alpha-PbBiVO5, uniaxial strain ε = -0.5% along [001] / r²SCAN / b-axis lattice constant 7.124 Å / unit-cell parameter c 7.146 Å / theoretical density 7.023 g cm⁻³ / avg. NN distance rNN 1.897 Å / minimum first-shell distance around O 1.691 Å / longest O bond length in the first coordination shell 2.249 Å; vs experimental value: PbBiVO5 (P-1): a = 5.609, b = 7.111, c = 7.298 Å (298 K, X-ray and neutron diffraction, on the paper's own axes)
AgNCO (Cmcm) / HSE06+D3 / b-axis lattice constant 10.82 Å / unit-cell parameter c 5.857 Å / theoretical density 3.910 g cm⁻³ / avg. NN distance rNN 1.432 Å / average distance from Ag to its 2 nearest neighbors 2.155 Å; vs experimental value: a = 3.88, b = 10.752, c = 5.804 Å (crystal structure redetermination, on the paper's own axes), density 4.107 g/cm³ (orthorhombic, single crystal, X-ray density, X-ray diffraction)
Y2AgAuTe (Amm2) / PBEsol / b-axis lattice constant 4.544 Å / theoretical density 7.918 g cm⁻³ / avg. NN distance rNN 2.938 Å / average distance from Ag to its 3 nearest neighbors 2.618 Å / average distance from Au to its 3 nearest neighbors 2.618 Å
ordered Mg0.25Zn0.5Cd0.25S0.5Se0.5 (Pm) / r²SCAN / b-axis lattice constant 4.026 Å / theoretical density 4.353 g cm⁻³ / avg. NN distance rNN 2.415 Å / angle between the a and c axes of the conventional cell 110.2 degrees / minimum first-shell distance around Zn 2.342 Å / longest Zn bond length in the first coordination shell 2.485 Å
TeSe2 (C2), at 4 GPa / r²SCAN+D3(BJ) / b-axis lattice constant 3.983 Å / unit-cell parameter c 5.385 Å / theoretical density 6.308 g cm⁻³ / avg. NN distance rNN 2.523 Å / change in cell volume -13.19 %
C2H6Zn (P21/c), pressure: 2 GPa / HSE06+D3 (remark: doubtful: two programs disagree under rVV10) / b-axis lattice constant 6.599 Å; vs experimental value: C2H6Zn (P21/c): b = 7.497 Å (single crystal, 150 K, single-crystal X-ray diffraction, on the paper's own axes)
CH5NO2 (Pc) / r²SCAN+D3(BJ) / b-axis lattice constant 4.657 Å / unit-cell parameter c 9.029 Å / theoretical density 1.379 g cm⁻³ / avg. NN distance rNN 1.100 Å / angle between the a and c axes of the conventional cell 90.38 degrees / minimum first-shell distance around C 1.107 Å; vs experimental value: a = 3.775, b = 4.674, c = 9.095 Å (single crystal, 200 K, single-crystal X-ray diffraction, on the paper's own axes)
VNO2F6 (Cmmm), pressure: 2 GPa / r²SCAN+D3(BJ) (remark: doubtful) / b-axis lattice constant 6.410 Å / minimum first-shell distance around N 1.113 Å / longest N bond length in the first coordination shell 1.113 Å / change in cell volume -7.606 %
sulfuryl azide fluoride (Cc), pressure: 1 GPa / r²SCAN+D3(BJ) / b-axis lattice constant 13.07 Å / unit-cell parameter c 4.846 Å / theoretical density 2.281 g cm⁻³ / avg. NN distance rNN 1.326 Å / minimum first-shell distance around O 1.414 Å / longest O bond length in the first coordination shell 1.418 Å; vs experimental value: N3SO2F (Cc): a = 7.002, b = 13.512, c = 5.017 Å (150 K, X-ray diffraction, on the paper's own axes)
Ba2PtAu (Amm2), pressure: 3 GPa / r²SCAN (remark: doubtful: two programs disagree under PBEsol) / b-axis lattice constant 4.335 Å / longest Pt bond length in the first coordination shell 3.352 Å
Au2N2C2SO (Pm) / rVV10 (remark: doubtful) / b-axis lattice constant 6.556 Å / unit-cell parameter c 6.446 Å
AuInSb2 (Pmm2) / PBEsol (remark: doubtful) / b-axis lattice constant 3.823 Å / unit-cell parameter c 7.741 Å